Calculated properties

| Compound | Symmetry | Method | Remark | Result | lab value |
|---|---|---|---|---|---|
| B2 AlNi | - | PBEsol | - | N(E) within ~0.4 eV of EF 0.418 states/eV per atom | - |
| orthorhombic ordered Hf0.5Zr0.5Ni2Si2 | Cmmm | PBEsol | - | N(E) within ~0.4 eV of EF 0.576 states/eV per atom; Voigt–Reuss–Hill shear modulus 88.25 GPa; modulus of elasticity (Hill average) 229.1 GPa; maximum zone-centre phonon frequency ω_max of the modelled cell 511.5 cm-1; ΔE_mix vs. I4/mmm ZrNi2Si2 and I4/mmm HfNi2Si2 0.138 meV atom⁻¹; polycrystalline Poisson's ratio ν (Hill average) 0.298 | - |
| AlB2-type B2Mg | - | PBE | - | N(E) within ~0.4 eV of EF 0.227 states/eV per atom | - |
| AlB2-type ScB2 | P6/mmm | PBEsol | - | N(E) within ~0.4 eV of EF 0.296 states/eV per atom; Voigt–Reuss–Hill shear modulus 202.1 GPa; modulus of elasticity (Hill average) 453.9 GPa; C11 510.4 GPa; C12 52.22 GPa; C13 77.33 GPa | Young's modulus = 480 GPa (experiment quoted from Levchenko et al.) |
| Fe | Fm-3m | rSCAN | doubtful | N(E) within ~0.4 eV of EF 1.569 states/eV per atom | - |
| rocksalt CTi | Fm-3m | PBEsol | - | N(E) within ~0.4 eV of EF 0.161 states/eV per atom; Voigt–Reuss–Hill shear modulus 186.4 GPa; modulus of elasticity (Hill average) 453.5 GPa; C11 549.5 GPa; C12 124.9 GPa; C44 170.9 GPa | shear modulus = 193 GPa (298 K), Young's modulus = 440 GPa, C11 = 500 GPa, C12 = 110 GPa (single crystal), C44 = 175 GPa (cubic, single crystal, 298 K) |
| Sr3Ca | Pm-3m | PBEsol | doubtful: the average over energy may be far from the value at the Fermi level itself, and can even change the other way | N(E) within ~0.4 eV of EF 1.259 states/eV per atom | - |
| CaF2-type NiSi2 | - | LDA | - | N(E) within ~0.4 eV of EF 0.266 states/eV per atom | - |
| cubic CrV3 | Fm-3m | SCAN | - | N(E) within ~0.4 eV of EF 1.256 states/eV per atom | - |
| Bi | Im-3m | PBEsol | - | N(E) within ~0.4 eV of EF 0.644 states/eV per atom; energy relative to the R-3m phase 85.17 meV atom⁻¹ | - |
| cubic Ag3Br4Cu | Pm-3m | PBEsol | - | N(E) within ~0.4 eV of EF 0.156 states/eV per atom; Voigt–Reuss–Hill shear modulus 11.27 GPa; modulus of elasticity (Hill average) 31.66 GPa; maximum zone-centre phonon frequency ω_max of the modelled cell 148.0 cm-1; polycrystalline Poisson's ratio ν (Hill average) 0.405; polycrystalline longitudinal sound velocity 3.238 km/s | - |
| 9R Li | R-3m | PBEsol | - | N(E) within ~0.4 eV of EF 0.472 states/eV per atom; Voigt–Reuss–Hill shear modulus 4.99 GPa; modulus of elasticity (Hill average) 13.34 GPa; energy relative to bcc -1.18 meV atom⁻¹; polycrystalline Poisson's ratio ν (Hill average) 0.338; polycrystalline longitudinal sound velocity 5.952 km/s | Li (Im-3m): longitudinal speed of sound = 6030 m/s; Li (bcc, Im-3m): Young's modulus = 11 GPa (298 K); Li (phase not stated): shear modulus = 4.24 GPa (83 K), Poisson's ratio = 0.359 (83 K) |
| cubic CoSe2 | - | PBE | - | N(E) within ~0.4 eV of EF 0.754 states/eV per atom | - |
| cubic Ag3Fe | Pm-3m | PBE | not the ground state | N(E) within ~0.4 eV of EF 1.153 states/eV per atom; spin polarization near the Fermi level -76.57 %; largest on-site spin moment 2.909 Bohr magnetons | - |
| fcc Pb | - | TPSS | doubtful | N(E) within ~0.4 eV of EF 0.483 states/eV per atom | - |
| Zr2VB6 | R-3m | PBEsol | - | N(E) within ~0.4 eV of EF 0.265 states/eV per atom; Voigt–Reuss–Hill shear modulus 226.5 GPa; modulus of elasticity (Hill average) 525.4 GPa; maximum zone-centre phonon frequency ω_max of the modelled cell 851.4 cm-1; ΔE_mix vs. P6/mmm ZrB2 and P6/mmm VB2 87.04 meV atom⁻¹; polycrystalline Poisson's ratio ν (Hill average) 0.160 | - |
| TiNbC2 | P4/mmm | PBEsol | - | N(E) within ~0.4 eV of EF 0.315 states/eV per atom; Voigt–Reuss–Hill shear modulus 210.6 GPa; modulus of elasticity (Hill average) 510.5 GPa; maximum zone-centre phonon frequency ω_max of the modelled cell 617.4 cm-1; ΔE_mix vs. Fm-3m TiC and Fm-3m NbC -31.71 meV atom⁻¹; polycrystalline Poisson's ratio ν (Hill average) 0.212 | - |
| cubic CuY2Zn | Fm-3m | PBE | doubtful | N(E) within ~0.4 eV of EF 0.864 states/eV per atom | - |
| Al | Fm-3m | PBE | - | N(E) within ~0.4 eV of EF 0.423 states/eV per atom | - |
| RuSiO4 | I41md | PBEsol | - | N(E) within ~0.4 eV of EF 0.343 states/eV per atom; Voigt–Reuss–Hill shear modulus 151.1 GPa; modulus of elasticity (Hill average) 385.9 GPa; maximum zone-centre phonon frequency ω_max of the modelled cell 849.0 cm-1; ΔE_mix vs. P42/mnm SiO2 and P42/mnm RuO2 77.95 meV atom⁻¹; polycrystalline Poisson's ratio ν (Hill average) 0.277 | - |
| face-centered cubic Ir | - | PBEsol | - | N(E) within ~0.4 eV of EF 0.942 states/eV per atom; Voigt–Reuss–Hill shear modulus 243.1 GPa; modulus of elasticity (Hill average) 604.2 GPa; C11 649.2 GPa; C12 262.5 GPa; C44 283.4 GPa | shear modulus = 210 GPa (fcc, 293 K), Young's modulus = 530 GPa, C11 = 580 GPa (single crystal, 300 K), C12 = 242 GPa (fcc, 298 K), C44 = 268.82 GPa (single crystal, 298 K) |
| rocksalt SSc | Fm-3m | rSCAN | - | N(E) within ~0.4 eV of EF 0.478 states/eV per atom | - |
| cubic Ag3RhSc4 | Im-3m | LDA | - | N(E) within ~0.4 eV of EF 0.810 states/eV per atom; ΔE_mix vs. Pm-3m ScRh and Pm-3m ScAg 36.04 meV atom⁻¹ | - |
| trigonal MgTl2Y3 | P-3m1 | LDA | - | N(E) within ~0.4 eV of EF 0.650 states/eV per atom; Voigt–Reuss–Hill shear modulus 30.75 GPa; modulus of elasticity (Hill average) 79.81 GPa; maximum zone-centre phonon frequency ω_max of the modelled cell 243.7 cm-1; ΔE_mix vs. Pm-3m YTl and Pm-3m YMg -57.79 meV atom⁻¹; polycrystalline Poisson's ratio ν (Hill average) 0.298 | - |